Computed values

Task: estimate the vdW-DF2 result for PbF2 (Fm-3m).
Answer: longitudinal speed of sound 3.60 km/s, transverse speed of sound 1.74 km/s and Debye temperature 219 K
In the lab, it shows a longitudinal speed of sound of 3.431 km/s (fluorite, 300 K, Hill average of single-crystal elastic constants, ultrasonic pulse), a transverse speed of sound of 1.7 km/s (fluorite, 298 K, Hill average of single-crystal elastic constants, resonance) and a Debye temperature of 221.2 K (fluorite, single crystal, 300 K, from elastic constants, from Hill average velocities, ultrasonic pulse).

Q: What does r²SCAN+U give for tetragonal CeVO4 (I4_1/amd, No. 141)?
A: The isotropic shear modulus is 37.3 GPa, the isotropic Young's modulus is 101 GPa, the isotropic Poisson's ratio is 0.352, the elastic constant C11 is 201 GPa, the elastic constant C12 is 33.8 GPa and the elastic constant C13 is 73.8 GPa.

Q: What does RPBE give for bixbyite Sc2O3?
A: The formation energy is -3.36 eV per atom.
In the lab, Sc2O3 (Ia-3) shows a formation enthalpy of -1908.7 kJ/mol (298 K).

Task: estimate the rev-vdW-DF2 result for orthorhombic YTiO3.
Answer: lattice constant a 5.683 Å, lattice constant b 7.622 Å and lattice constant c 5.305 Å
As measured, YTiO3 (Pnma) has a = 5.692, b = 7.623, c = 5.343 Å (290 K, X-ray diffraction, on the paper's own axes).

Q: What does PBE0 give for ilmenite CoTiO3?
A: The formation energy is -2.56 eV per atom.
When it is measured, the formation enthalpy is -1207 kJ/mol (298 K).

Q: What does r2SCAN give for CrCl2 (Pnnm, No. 58)?
A: The spin moment of Cr is 3.41 μB.
In experiments on it, the ordered moment is 3.86 μB (distorted rutile, for Cr).

Q: What does BLYP give for cubic Laves phase NbCr2?
A: The volume is 14.4 Å³ per atom.
When NbCr2 (Fd-3m) is measured, the volume is 14.13 Å³/atom (diffraction).

Task: estimate the PBE+D3 result for Ba2BiInSe5 (Cmc2_1, No. 36).
Answer: lattice constant a 4.318 Å, lattice constant b 19.015 Å and lattice constant c 13.130 Å
Experiment gives Ba2BiInSe5 (Cmc21) a = 4.328, b = 19.117, c = 13.181 Å (293 K, diffraction, on the paper's own axes).

Q: What does G0W0 from HSE06 give for Pb7Bi4Se13 (C2/m, No. 12) (using the r2SCAN-rVV10 relaxed structure)?
A: The calculated band gap is 1.01 eV.
In the lab, it shows a band gap of 0.29 eV (monoclinic).

Task: estimate the r²SCAN-L result for cubic BAs (F-43m).
Answer: lattice constant a 4.800 Å
In experiments on it, a = 4.778 Å (cubic).

Task: estimate the revPBE result for dhcp La (P63/mmc).
Answer: bulk modulus 24 GPa
Measurements on it find a bulk modulus of 24.3 GPa (298 K, isothermal).

Q: What does r2SCAN give for K2Te (Fm-3m)?
A: The lattice constant a is 8.189 Å.
As measured, it has a = 8.168 Å (antifluorite).

Task: estimate the revPBE result for phenacite (Be2SiO4).
Answer: lattice constant a 12.653 Å and lattice constant c 8.369 Å
Experimentally, it has a = 12.4, c = 8.24 Å (phenacite).

Q: What does CAM-B3LYP give for Nb3Se5Cl7 (P2_1/m, No. 11) (using the r2SCAN-rVV10 relaxed structure)?
A: The calculated least direct gap is 4.95 eV.
In experiments on it, the band gap is 1.49 eV (monoclinic, 300 K).

Task: estimate the rVV10 result for hydrophilite (CaCl2).
Answer: volume 27.5 Å³ per atom
When it is measured, the volume is 28.09 Å³/atom (diffraction).

Task: estimate the BLYP result for Ba4Ru3O10 (Cmce, No. 64).
Answer: formation energy -2.02 eV per atom